orthorhombic Ti3NbO8 (titanium niobium oxide) (Immm)
functional: SevenNet-l3i5 (machine-learned potential)
volume: 11 Å³/atom

tetragonal Bi2PbSnO6 (bismuth lead tin oxide) (P4/mmm)
functional: SevenNet-l3i5 (machine-learned potential)
formation energy: -0.8 eV/atom

cubic TiO2 (titanium oxide) (Fd-3m), -2.25% biaxial strain in the (110) plane
functional: Buckingham (force field)
volume: 25 Å³/atom
experiment: unstrained TiO2 (P42/mnm): volume = 10.38 Å³/atom (diffraction)

tetragonal Y2GaInN4 (yttrium gallium indium nitride) (I-4m2)
functional: PET-MAD-S 1.6 (machine-learned potential)
remark: without LO-TO splitting
highest zone-center phonon: 599 cm-1

Hf4C3N (Pm-3m), +2.4% biaxial strain in the (001) plane
functional: PBE
volume: 13 Å³/atom

trigonal GeSi5 (P3m1)
functional: PBE
formation energy: 0.0 eV/atom

orthorhombic Cd2InC (cadmium indium carbide) (Cmcm)
functional: PBE
density of states within about 0.2 eV of the Fermi level: 0.317 states/eV per atom

tetragonal TaSiGe2 (P-4m2)
functional: PET-OMAD-S (machine-learned potential)
remark: without LO-TO splitting
highest zone-center phonon: 343 cm-1

trigonal HfTa2C2Si (P-3m1), at 10 GPa
functional: PBEsol
volume: 13 Å³/atom

14H-SiC, -0.8% uniaxial strain along [1-100]
functional: r2SCAN
hole mass (harmonic mean over directions): 0.731 m_e
energy relative to the unstrained cell: 1.057 meV/atom
uniaxial stress, positive in tension: -4.026 GPa
experiment: unstrained SiC (6H, P63mc): hole mass = 1 m_e (single overall value)

rhombohedral ScAl3O6 (scandium aluminum oxide) (R-3), on the lattice of GaAl3O6
functional: PBEsol
bulk modulus: 236 GPa

cubic K4Ni3ZnF12 (potassium nickel zinc fluoride) (Im-3m)
functional: PBE+U
formation energy: -2.7 eV/atom

tetragonal Ta5Ge3 (tantalum germanide) (I4/mcm), -0.75% biaxial strain in the (001) plane
functional: PET-OMat-S (machine-learned potential)
volume: 17 Å³/atom

stephanite (Ag5SbS4)
functional: PBEsol
electron effective mass: 0.19 m_e

trigonal AlInN2 (aluminum indium nitride) (P3m1)
functional: PBE
volume: 13 Å³/atom

nickeline (NiAs) (P63/mmc), started as P63/mmc
functional: PBE
volume: 15 Å³/atom
experiment: volume = 14.07 Å³/atom (diffraction)